Computed values

PBEsol+DMFT predicts that monoclinic Ti₆CoCu₅ intermetallic [C2/m, #12] has a largest long-lived d-shell local moment in the paramagnetic state of 0.358 Bohr magnetons, a largest instantaneous d-shell magnetic moment of 1.695 Bohr magnetons and an effective mass enhancement of 1.296.
DFT-HSE06 predicts that CoGeO3 [C2/c] has a calculated widest gap in the density of states around EF of 2.893 eV, a calculated E_LUMO − E_HOMO of 2.893 eV and a maximum spin magnetic moment on a single atom of 2.707 Bohr magnetons. In experiments on it, the ordered moment is 2.86 μB (single crystal, for Co, 3 K, single-crystal neutron diffraction).